Calculated properties

Q: What does BEEF-vdW give for Cd4P2I3 [Pbca]?
A: The a-axis lattice constant is 12.919 angstrom, the b-axis lattice constant is 13.246 angstrom and the c lattice constant is 13.016 angstrom.
Experiment gives Cd4P2I3 (Pbca) a = 12.654, b = 12.89, c = 12.725 Å (diffraction, on the paper's own axes).

Q: What does LAK give for Heusler Pd₂MnSn?
A: The a-axis lattice constant is 6.532 angstrom.
As measured, it has a = 6.383 Å (L2_1).

Task: estimate the PBEsol result for monoclinic B2S3 [P21/c].
Answer: a-axis lattice constant 4.104 angstrom, b-axis lattice constant 10.774 angstrom, c lattice constant 18.833 angstrom and unit cell parameter beta 96.48 deg

Q: What does r2SCAN-L give for Ag₂Nb(S₂)(P₂S₆) [Pnma]?
A: The a-axis lattice constant is 12.396 angstrom, the b-axis lattice constant is 26.705 angstrom and the c lattice constant is 6.816 angstrom.
In experiments on it, a = 12.219, b = 26.372, c = 6.752 Å (diffraction, on the paper's own axes).

Task: estimate the revPBE result for Cs₃Bi₂I₆Cl₃ [P3̄m1] (remark: it relaxed far from the starting structure).
Answer: a-axis lattice constant 8.651 angstrom and c lattice constant 11.462 angstrom
Experimentally, Cs3Bi2I6Cl3 (P-3m1) has a = 8.244, c = 10.034 Å (trigonal layered <111> halide perovskite, 300 K, synchrotron powder XRD refinement).

Q: What does revPBE+D3 give for Heusler Ni₂HfGa?
A: The a-axis lattice constant is 6.001 angstrom.
In experiments on it, a = 6.045 Å (diffraction).

Task: estimate the revPBE result for Heusler Co₂MnSi.
Answer: a-axis lattice constant 5.659 angstrom
Measurements on it find a = 5.64 Å (L2_1 Heusler, powder X-ray diffraction).

Task: estimate the r2SCAN+D4 result for CeNiC₂ [Amm2].
Answer: a-axis lattice constant 3.850 angstrom, b-axis lattice constant 4.498 angstrom and c lattice constant 6.032 angstrom
Experiment gives it a = 3.875, b = 4.548, c = 6.16 Å (orthorhombic CeNiC2-type, 300 K, Amm2 setting, powder XRD, on the paper's own axes).

Task: estimate the rVV10 result for zinc indium telluride [I4̄].
Answer: a-axis lattice constant 6.251 angstrom and c lattice constant 12.534 angstrom
When it is measured, a = 6.11, c = 12.2 Å (defect chalcopyrite, 298 K).

Task: estimate the revPBE result for Li2ZnSnSe4 [Pc].
Answer: a-axis lattice constant 6.874 angstrom, b-axis lattice constant 7.223 angstrom, c lattice constant 10.969 angstrom and unit cell parameter beta 128.74 deg
Measurements on it find a = 6.685, b = 7.03 Å (single crystal, 296 K, single-crystal X-ray diffraction, on the paper's own axes).

Task: estimate the PBEsol result for Ba₄Au₃Ge₂₀ [Pm3̄n].
Answer: a-axis lattice constant 10.779 angstrom
Experiment gives it a = 10.797 Å (clathrate type I, 298 K).

Q: What does HSE06+D3 give for cesium silver bismuth bromide double perovskite?
A: The a-axis lattice constant is 11.197 angstrom.
In experiments on Cs2AgBiBr6 (Fm-3m), a = 11.25 Å (cubic double perovskite, single crystal, 298 K).

Q: What does rVV10 give for L12 YPd₃ [Pm3̄m]?
A: The a-axis lattice constant is 4.159 angstrom.
In experiments on it, a = 4.073 Å (diffraction).

Task: estimate the r2SCAN result for Fe2P-type Pt₂Ge.
Answer: a-axis lattice constant 6.734 angstrom and c lattice constant 3.563 angstrom
When it is measured, a = 6.683, c = 3.527 Å (Fe2P type).

Task: estimate the LDA result for hexagonal close-packed thallium.
Answer: a-axis lattice constant 3.407 angstrom and c lattice constant 5.422 angstrom
Experiment gives it a = 3.457, c = 5.525 Å (hcp, 291 K).

Task: estimate the vdW-DF2 result for sodium indate [R3̄m].
Answer: a-axis lattice constant 3.339 angstrom and c lattice constant 16.621 angstrom
In experiments on NaInO2 (R-3m), a = 3.235 Å (rhombohedral delafossite, hexagonal setting).

Q: What does PBEsol give for YAuGe [P6₃mc]?
A: The a-axis lattice constant is 4.413 angstrom and the c lattice constant is 7.216 angstrom.
Experimentally, YAuGe (P63mc) has a = 4.406, c = 7.301 Å (single crystal, 295 K, single-crystal X-ray diffraction).

Q: What does revTPSS give for dinickel boride [I4/mcm]?
A: The a-axis lattice constant is 4.918 angstrom and the c lattice constant is 4.198 angstrom.
As measured, it has a = 4.991, c = 4.247 Å (XRD).

Q: What does PBE give for Cs₂AgVS₄ [Fddd]?
A: The a-axis lattice constant is 5.861 angstrom, the b-axis lattice constant is 14.379 angstrom and the c lattice constant is 24.881 angstrom.
As measured, it has a = 5.846, b = 13.943, c = 24.241 Å (diffraction, on the paper's own axes).

Task: estimate the SCAN result for Li₂In₂GeS₆ [Cc].
Answer: a-axis lattice constant 12.265 angstrom, b-axis lattice constant 7.140 angstrom, c lattice constant 12.217 angstrom and unit cell parameter beta 110.12 deg
In experiments on it, a = 12.165, b = 7.084, c = 12.131 Å (single crystal, 296 K, single-crystal diffraction, on the paper's own axes).

Q: What does rVV10 give for La₁₀OSe₁₄ [I4₁/acd]?
A: The a-axis lattice constant is 16.116 angstrom and the c lattice constant is 21.358 angstrom.
As measured, it has a = 15.888, c = 21.014 Å (153 K, diffraction).

Task: estimate the revPBE result for rock-salt barium selenide [Fm3̄m].
Answer: a-axis lattice constant 6.724 angstrom
Experiment gives it a = 6.6 Å.

Task: estimate the rVV10 result for MgNi3C [Pm-3m].
Answer: a-axis lattice constant 3.839 angstrom
In experiments on it, a = 3.812 Å (cubic anti-perovskite).

Task: estimate the PBEsol result for Zn2P2S6 [C2/m].
Answer: a-axis lattice constant 5.909 angstrom, b-axis lattice constant 10.237 angstrom, c lattice constant 6.902 angstrom and unit cell parameter beta 106.36 deg
As measured, it has a = 5.97 Å (on the paper's own axes).